First-principles data

Formula & Space group & System & experiment & Theory & Remark & Result \\
\hline
CaHfS3 & R-3 & - & - & HSE12 & - & computed smallest direct gap 3.732 eV; median energy of the optical transitions 6.952 eV \\
K2ZrTiO6 & Cm & under uniaxial strain of +1.6% in the [100] direction & - & GW (G0W0 from r2SCAN) & - & computed smallest direct gap 4.614 eV \\
BaPd2S4 & P21/m & -1.6% isotropic strain within the (001) plane & - & HSE06 & - & computed smallest direct gap 1.764 eV \\
C4H6N2S2Sn & Pmmn & at 2 GPa & - & HSE06+D3 & - & computed smallest direct gap 4.894 eV \\
AgGaS2 & P3m1 & - & AgGaS2 (I-42d): band gap = 2.73 eV & HSE06 & - & computed smallest direct gap 2.101 eV \\
C2H14F4O5SeZr & P-1 & - & - & DD-RSH-CAM & - & computed smallest direct gap 8.858 eV \\
Ba3SrSn2O8 & Amm2 & - & - & LAK & - & computed smallest direct gap 3.807 eV \\
K2TeBr4I2 & C2/m & -1% isotropic strain within the (010) plane & - & HSEsol & - & computed smallest direct gap 2.725 eV \\
MgZn5O6 & C222 & -1.6% biaxial strain in the (010) plane & - & HSE06+D3(BJ) & - & computed smallest direct gap 2.785 eV \\
Rb2PbCd2Se4 & C2/m & - & - & HSE06 & - & computed smallest direct gap 2.540 eV; median energy of the optical transitions 5.210 eV \\
In7P4As3 & R3m & R3m ordering, 43% unlike pairs & - & PBEsol & doubtful: the gap is so narrow that the bands may be crossed or inverted & computed smallest direct gap 0.056 eV \\
foordite SnNb2O6 & - & -3.6% axial strain along [100] at fixed cross-section & - & HSE06 & - & computed smallest direct gap 2.459 eV \\